DFT results

According to BEEF-vdW, Ir4Pt6Ni2CuAu3 [P1] (at 3 GPa) has a V/N of 15 Å3/atom. According to DFT (r2SCAN), SnPtS2Te2 [Imm2] (+2% uniaxial strain along [010], other dimensions held) has an avg. NN distance r_NN of 2.563 Å, a minimum first-shell coordination distance d_min of Sn of 2.606 Å and a longest Sn bond length in the first coordination shell of 2.939 Å. At the r2SCAN+D3(BJ) level, kesterite Cu2ZnSiS4 [I-4] shows a hole effective mass (harmonic mean over directions) of 1.142 m_0. According to r2SCAN+rVV10, alpha-NiMoO4 [C2/m] has a largest single-site spin moment (m_max) of 1.656 Bohr magnetons. In the lab, it shows an ordered moment of 1.62 μB (for Ni, 1.5 K, neutron powder diffraction). According to DFT (PBEsol), SrAg2GeS4 [Pmn21] (-1.5% biaxial strain in the (100) plane) has a V/N of 23 Å3/atom. According to DFT (PBEsol), Ir3CuAl6 [P3m1] (+2% biaxial strain in the (0001) plane) has a V/N of 16 Å3/atom. At the DFT (PBEsol) level, Cu3PTe4 [I-42m] shows a D(E) averaged from about 0.2 eV below to about 0.2 eV above E_F of 0.212 states/eV per atom. According to DFT (LDA), CrCu2ZnN [P4/mmm] (-1.5% biaxial strain in the (001) plane) has a V/N of 11 Å3/atom. At the DFT (r2SCAN) level, Ba2YZrO6 [C2/m] (+1.5% biaxial strain in the (010) plane) shows an optical reflectivity at a wavelength of 589 nm of 6.115 %, a n at 589 nm of 1.655, a 589 nm extinction coefficient of 0.052, a n at 193 nm of 2.618 and a 193 nm extinction coefficient of 0.899. At the MACE-MPA-0 (machine-learned potential) level, Cs2TaBr6 [P-3m1] shows a V/N of 38 Å3/atom. At the EAM (force field) level, Mg2PtAl [P63/mmc] shows a frequency of the lowest Γ-point optical mode (negative values denote imaginary frequencies) of -27.32 cm-1. According to DFT (PBEsol), Ni3GeS4 [Pc] has a V/N of 16 Å3/atom. According to PET-MAD-S 1.6 (machine-learned potential), Hf2VSi2Ge [Cmmm] has a V/N of 16 Å3/atom. According to r2SCAN+D3(BJ), PdNb2Se6 [C2/m] (-1% biaxial strain in the (100) plane) has a V/N of 22 Å3/atom. At the DFT (r2SCAN) level, Ta5Al [Cmmm] (+2.25% uniaxial strain along [010]) shows a V/N of 18 Å3/atom. At the HSE06+D3 level, C4F6 [R-3m] (at 3 GPa) shows a computed E_g of 7.5 eV. According to rMGGAC, Sr2CaBr6 [C2/m] has a computed direct band gap of 5.699 eV. According to hybrid DFT (HSE06), KAuCdS2 [P2/c] (+1% uniaxial strain along [100]) has an a of 7.053 Å, a b lattice parameter of 5.561 Å, a lattice parameter c of 7.146 Å, a calculated density of 5.044 g/cm³, an avg. NN distance r_NN of 2.557 Å and a longest S bond length in the first coordination shell of 2.625 Å. According to vdW-DF-cx, bromoform (CHBr3) [P63] (remark: doubtful) has a hole effective mass (harmonic mean over directions) of 6.139 m_0. According to SevenNet-l3i5 (machine-learned potential), MnCuSi [Cm] has a formation enthalpy of -0.1 eV atom⁻¹. According to DFT (r2SCAN), CrCo2 [Pnma] has a formation enthalpy of 0.3 eV atom⁻¹. At the mBEEF level, rutile VO2 [P42/mnm] shows a D(E) averaged from about 0.2 eV below to about 0.2 eV above E_F of 0.446 states/eV per atom, a spin polarisation of the electronic states near the Fermi level of 100 % and a largest single-site spin moment (m_max) of 1.186 Bohr magnetons. According to SevenNet-0+D3(BJ) (machine-learned potential), CdZn3O4 [R-3m] (+2% biaxial strain in the (0001) plane, other dimensions held) has a strain energy per atom of 10.24 meV per atom and a direction-averaged in-plane stress σ_ip (positive for tension) of 7.365 GPa. At the HSE06+D3 level, C5H13Cl3N2Mn [P21] (remark: doubtful) shows an electron band mass of 4.27 m_0.